First-principles data

| compound | symmetry | case | method | remark | result | lab value |
|---|---|---|---|---|---|---|
| VIrCo | P63/mmc, No. 194 | - | HSE | - | bulk modulus B_0 320 GPa | - |
| Ca3Tl3SeS2Cl3 | Cm, No. 8 | - | rev-vdW-DF2 | doubtful: it includes the strain energy of another functional's geometry | mixing enthalpy with respect to R3m CaTlSeCl and R3m CaTlSCl -0.280 meV/atom | - |
| Ca3Al4Ga2 | P-62m, No. 189 | - | PBEsol+SOC | doubtful | density of states within about 0.2 eV of the Fermi energy 0.387 states/eV per atom | - |
| beta-Ga2O3 | C2/m | +3% biaxial strain in the (010) plane | GGA-PBEsol | without LO-TO splitting | highest phonon wavenumber at q = 0 (without LO–TO splitting) 682 cm⁻¹ | unstrained Ga2O3 (β, C2/m): highest zone-centre phonon = 766.7 cm⁻¹ (298 K, Ag(10), highest Raman-active mode) |
| LiPtGa2 | Fm-3m | - | r2SCAN+rVV10 | - | volume 14.1 Å3/atom | volume = 13.87 Å³/atom (diffraction) |
| Zr3NbC2N2 | P-6m2, No. 187 | - | r²SCAN | - | formation enthalpy -1.33 eV/atom | - |
| Ga3AlAsSb2P | Pm, No. 6 | - | HSE | - | calculated E_gap 0.96 eV | - |
| AlNbO4 (aluminum niobate) | I-4m2, No. 119 | relaxed from the Imm2 structure | AM05 | - | E − E(I-4m2) 0.00 meV/atom | - |
| Nb3ZnPt4 | I4/mmm | - | r²SCAN | - | ρ_calc 14.73 g/cm³; average nearest-neighbor distance 2.795 Å; unit-cell parameter a 5.589 Å; cell length c 8.114 Å; average bond length from Nb to its 12 closest atoms 2.819 Å; average bond length from Zn to its 12 closest atoms 2.819 Å | - |
| HfSnGe2O8 | P2/m | - | r²SCAN | - | unit-cell parameter a 4.616 Å; b-axis lattice constant 3.046 Å; cell length c 9.229 Å; ρ_calc 7.303 g/cm³; average nearest-neighbor distance 1.926 Å; angle β between the conventional lattice vectors a and c 91.11 degrees | - |
| CdSb2 | I4122, No. 98 | ε_biax = -0.75% in the (110) plane | r²SCAN | - | unit-cell parameter a 8.702 Å; cell length c 5.036 Å; ρ_calc 6.201 g/cm³; average nearest-neighbor distance 2.855 Å; min. Cd–1NN distance 2.902 Å; longest Cd–X distance (X = first-shell neighbor) 2.910 Å | - |
| Au3InAl2 | P4/mmm | - | LDA (VWN) | - | density of states within about 0.2 eV of the Fermi energy 0.349 states/eV per atom | - |
| WPdPt | Cmcm, No. 63 | - | PET-MAD-S 1.6 (machine-learned potential) | - | volume 15.1 Å3/atom | - |
| HfW | Fd-3m | - | HISS+SOC | - | density of states within about 0.2 eV of the Fermi energy 0.712 states/eV per atom; Fermi-surface average of v_F 6.272 10⁵ m/s | - |
| Tl6MoO12 | R-3 | - | PET-OMAD-S (machine-learned potential) | - | elastic stiffness constant C44 40.80 GPa; Poisson's ratio ν_H in the Hill approximation 0.372; longitudinal sound velocity v_l (polycrystalline) 4.232 km/s; transverse acoustic velocity v_T in polycrystalline form 1.908 km/s; Debye temperature from elastic wave velocities 268.6 K | - |
| Ga4AlSb5 | Imm2, No. 44 | - | r²SCAN | - | calculated E_gap 0.67 eV | Al0.2Ga0.8Sb (alloy, F-43m): band gap = 0.94 eV (300 K, cast ingot, p-type 8.6e17 to 2.8e18 cm-3, optical) |
| KCa2InBr6 | R3, No. 146 | - | HSE | - | volume 35.7 Å3/atom | - |
| monoclinic Ba2BiTaO6 | - | - | HSEsol | - | calculated E_gap 3.46 eV | Ba2BiTaO6 (R-3): band gap = 3.2 eV (film, 40 nm, optical absorption) |
| InB3N4 | Pm, No. 6 | - | PET-MAD-S 1.6 (machine-learned potential) | - | bulk modulus B_0 228 GPa | - |
| Li2SnSe3 | Imm2 | - | LDA | - | formation enthalpy -0.80 eV/atom | - |
| WC-type molybdenum mononitride | - | - | r²SCAN | - | density of states within about 0.2 eV of the Fermi energy 0.535 states/eV per atom; Fermi-surface average of v_F 6.437 10⁵ m/s; polycrystalline shear modulus in the Voigt-Reuss-Hill approximation 180.8 GPa; E_VRH 466.4 GPa; elastic stiffness constant C11 637.5 GPa; elastic stiffness constant C12 182.8 GPa | MoN (P63mc): shear modulus = 190 GPa (ultrasonic sound velocities) |
| Ti2Al3Ag3 | Pm | - | AM05 | doubtful: the cell and its end members may not have kept one structure | mixing enthalpy with respect to P63/mmc TiAg3 and P63/mmc TiAl3 -82.08 meV/atom | - |
| ZrN (zirconium nitride) | P63/mmc, No. 194 | - | GGA-PBEsol | - | bulk modulus B_0 265 GPa | ZrN (Fm-3m): bulk modulus = 248 GPa |
| CuNb2O6 | P-1 | - | PBEsol+SOC | not the ground state | maximum local spin moment 0.588 μ_B; maximum absolute site-resolved orbital moment m_orb 0.044 μ_B | - |
| CaCO3 (calcium carbonate) | C2/m, No. 12 | - | r2SCAN+D3(BJ) | - | volume 11.7 Å3/atom | CaCO3 (R-3c): volume = 12.23 Å³/atom (298 K, diffraction) |
| Cs2TiBr4Cl2 | I4/mmm, No. 139 | - | r²SCAN | - | volume 33.9 Å3/atom | - |
| Sr2GeAl7 | P-4m2, No. 115 | - | LDA | - | volume 21.3 Å3/atom | - |
| Cs2AlH5 | P4/mmm | - | PBEsol+D3(BJ) | - | calculated E_gap 2.34 eV | - |
| AgAl3 | C2/c, No. 15 | lattice parameters set to CuAl3 values | GGA-PBEsol | - | electron-phonon coupling strength λ 0.358; electron mean free path at 300 K 14.58 nm | - |
| NaCdAsO4 | I-4, No. 82 | lattice parameters set to NaZnAsO4 values | r2SCAN+D4 | - | total (electronic + ionic) dielectric constant 7.7 | - |
| InGa5P3As3 | P3m1, No. 156 | - | r²SCAN | - | formation enthalpy -0.43 eV/atom | - |
| La2GeSi | Pmc21, No. 26 | - | HSE | - | density of states within about 0.2 eV of the Fermi energy 0.695 states/eV per atom | - |